{"compound": "Ge2 Si5 Sn1", "space_group": "P3m1", "method": "PBEsol+SOC", "density of states within about 0.2 eV of the Fermi energy [states/eV per atom]": 0.119}
{"compound": "WS2", "space_group": "P63/mmc", "method": "r2SCAN+D3(BJ)-ATM", "lowest optical phonon frequency at Γ (imaginary shown as negative) [1/cm]": 23.60}
{"compound": "PbZn4Se5", "space_group": "I4/mmm", "system": "at 3 GPa", "method": "PBE", "a-axis length [Å]": 3.938, "c-axis length [Å]": 26.87, "volumetric mass density [g/cc]": 6.882, "average nearest-neighbor distance ⟨d_NN⟩ [Å]": 2.602}
{"compound": "Au3 Ga3 Hf2", "space_group": "Amm2", "system": "-2.4% uniaxial strain along [001]", "method": "MACE-MPA-0 (machine-learned potential)", "volume per atom [Å³/atom]": 17.5}
{"compound": "Cr1 Ge2 Te6 W1", "system": "atomically thin sheet, +2.4% biaxial strain in its plane", "method": "PW91", "remark": "doubtful", "WF [eV]": 4.62}
{"compound": "rhombohedral GeTe", "system": "-1.6% biaxial strain in the (10-10) plane", "method": "PBE", "calculated minimum direct energy gap [eV]": 0.469}
{"compound": "S5 V2", "space_group": "Pbam", "system": "at 10 GPa", "method": "PBE", "calculated energy band gap [eV]": 0.00}
{"compound": "Co3 Pt1 S2 Si1", "space_group": "R3̄m", "method": "PBE", "magnetic moment [μB/atom]": 0.38}
{"compound": "La2 Ni1 O10 Ti3", "space_group": "I4̄m2", "method": "PBEsol", "a-axis length [Å]": 3.787, "c-axis length [Å]": 25.80, "volumetric mass density [g/cc]": 5.747, "average nearest-neighbor distance ⟨d_NN⟩ [Å]": 1.972, "smallest first-neighbour distance of oxygen [Å]": 1.820, "d_max from O to its first coordination shell [Å]": 1.950}
{"compound": "B6 Ti1 W2", "space_group": "R3̄m", "method": "SevenNet-l3i5 (machine-learned potential)", "single-crystal elastic constant C11 [GPa]": 425.1, "single-crystal elastic constant C12 [GPa]": 230.2, "single-crystal elastic constant C13 [GPa]": 181.4, "single-crystal elastic constant C33 [GPa]": 296.0, "single-crystal elastic constant C44 [GPa]": -63.21}
{"compound": "B20 RuSi", "method": "PBE", "Hill-averaged shear modulus G_H [GPa]": 100.6, "VRH Young's modulus [GPa]": 259.9, "single-crystal elastic constant C11 [GPa]": 294.2, "single-crystal elastic constant C12 [GPa]": 164.9, "single-crystal elastic constant C44 [GPa]": 135.4}
{"compound": "Ag1 In1 O6 Ti2", "space_group": "I4̄2m", "method": "r2SCAN", "conduction-band effective mass [mₑ]": 0.39}
{"compound": "beta-SiC", "method": "RPBE+D3", "calculated minimum direct energy gap [eV]": 4.542, "measured": "smallest direct gap = 6.0 eV (cubic, 300 K)"}
{"compound": "rock-salt CaO", "space_group": "Fm3̄m", "system": "+3% biaxial strain in the (001) plane", "method": "WC", "calculated minimum direct energy gap [eV]": 3.914, "measured": "unstrained CaO (Fm-3m): smallest direct gap = 7.08 eV (assigned to Γ though others put the least direct gap at X, at an unstated temperature)"}
{"compound": "Ga2AlN3", "space_group": "P3m1", "system": "+2.4% uniaxial strain along [0001], other dimensions held", "method": "PBEsol", "static dielectric constant ε_0": 10.0}
{"compound": "As1 In3 P2", "space_group": "P3m1", "system": "+1.5% biaxial strain in the (0001) plane", "method": "PET-OMat-S+D3(BJ) (machine-learned potential)", "remark": "without LO-TO splitting", "highest optical phonon frequency at Γ [1/cm]": 315}
{"compound": "Mo1 Nb1", "space_group": "Pm3̄m", "method": "rSCAN", "density of states within about 0.2 eV of the Fermi energy [states/eV per atom]": 0.568, "Fermi-surface average of v_F [10⁵ m/s]": 8.612}
{"compound": "As1 B2 N1", "space_group": "R3m", "system": "on the lattice of B2NP", "method": "PBE", "density of states within about 0.2 eV of the Fermi energy [states/eV per atom]": 0.060}
{"compound": "Ga1 In2 S1 Se2", "system": "atomically thin sheet", "method": "PW91", "ionization potential [eV]": 6.06}
{"compound": "B4SbP3", "space_group": "P-43m", "system": "+1% biaxial strain in the (110) plane", "method": "PET-OMat-S (machine-learned potential)", "volume per atom [Å³/atom]": 13.5}
{"compound": "Co5 Ir1", "space_group": "Amm2", "system": "at 3 GPa", "method": "PBE", "spin polarization around the Fermi energy [%]": -24.78, "largest local spin magnetic moment μ_spin [μB]": 1.755}
{"compound": "Co1 O6 Ta2", "space_group": "C2/m", "system": "-0.8% biaxial strain in the (001) plane", "method": "PBEsol", "volume per atom [Å³/atom]": 11.9, "measured": "unstrained Co1 O6 Ta2 (P42/mnm): volume = 11.43 Å³/atom (diffraction)"}
{"compound": "C4 Cr1 Ti4 V1", "space_group": "C2/m", "system": "-3.6% biaxial strain in the (001) plane", "method": "LDA", "volume per atom [Å³/atom]": 10.1}
{"compound": "Ba1 Sn6 Sr1", "space_group": "Fm3̄m", "method": "PET-MAD-S 1.6 (machine-learned potential)", "B_0 [GPa]": 41}